Compound & Symmetry & Functional & Bulk modulus K [GPa] & measured \\
\hline
Li$_{6}$Si$_{2}$O$_{7}$ & P$\bar{4}$2$_{1}$m, No. 113 & r2SCAN+rVV10 & 90 & - \\
SrEuNb2O6 & Imm2 & r2SCAN & 180 & - \\
TaP & I4$_{1}$md, No. 109 & r2SCAN & 215 & bulk modulus 225 GPa (synchrotron XRD in a diamond anvil cell) \\
C14 Mn$_{2}$Ti & - & r2SCAN & 87 & - \\
Hf4Sb2H & I4/mmm & r2SCAN & 125 & - \\
Ga$_{3}$NiMn & P3m1, No. 156 & r2SCAN & 104 & - \\
Co$_{3}$FeB$_{4}$ & Pmm2, No. 25 & r2SCAN & 292 & - \\
EuCo2P2 & I4/mmm, No. 139 & PBE & 91 & - \\
ScZrCo2Ga2 & Pmn21 & PBE & 130 & - \\
Be$_{3}$NiCo & P4/mmm, No. 123 & r2SCAN & 187 & - \\
BiAuCsAs & Cmc2$_{1}$, No. 36 & r2SCAN+rVV10 & 23 & - \\
Mn$_{6}$Rb$_{5}$F$_{17}$ & Immm, No. 71 & r2SCAN+U & 60 & - \\
OsIrB2 & P-6m2 & r2SCAN & 349 & - \\
BiAgLaSb & P4/nmm, No. 129 & r2SCAN & 62 & - \\
Ta$_{3}$Pb$_{2}$RbO$_{10}$ & P4/mmm, No. 123 & r2SCAN+rVV10 & 110 & - \\
NbCrAs & Pnma & PBE & 182 & - \\
PtSbI & P4$_{2}$/mmc, No. 131 & r2SCAN+rVV10 & 40 & - \\
LiLaC$_{2}$N$_{4}$ & P2$_{1}$/m, No. 11 & r2SCAN & 82 & - \\
GaRhY & Pnma, No. 62 & PBE & 109 & - \\
YNiBeSi2 & I-4m2 & r2SCAN & 131 & - \\
AgTlTe & Pnma, No. 62 & r2SCAN+rVV10 & 44 & - \\
CsCl-type AlSc & - & r2SCAN & 82 & - \\
Ni$_{5}$KSiAs$_{2}$ & P4/mmm, No. 123 & r2SCAN & 73 & - \\
BiBaCs & P$\bar{6}$2m, No. 189 & r2SCAN+rVV10 & 18 & - \\
VMgH$_{4}$ & R$\bar{3}$m, No. 166 & PBE & 89 & - \\
PtBaSb & Pnma, No. 62 & r2SCAN & 66 & - \\
MoVO$_{5}$ & P4/nmm, No. 129 & r2SCAN+U & 49 & - \\
PdCuF$_{6}$ & P$\bar{1}$, No. 2 & r2SCAN & 44 & - \\
NaZn4Sb3 & P-6m2 & r2SCAN & 36 & - \\
TiNa$_{2}$SbO$_{5}$F & Pc, No. 7 & r2SCAN & 133 & - \\
Ag$_{4}$BaTe$_{3}$ & Cmcm, No. 63 & r2SCAN+rVV10 & 45 & - \\
Th$_{2}$O$_{2}$NH & P$\bar{4}$m2, No. 115 & r2SCAN & 160 & - \\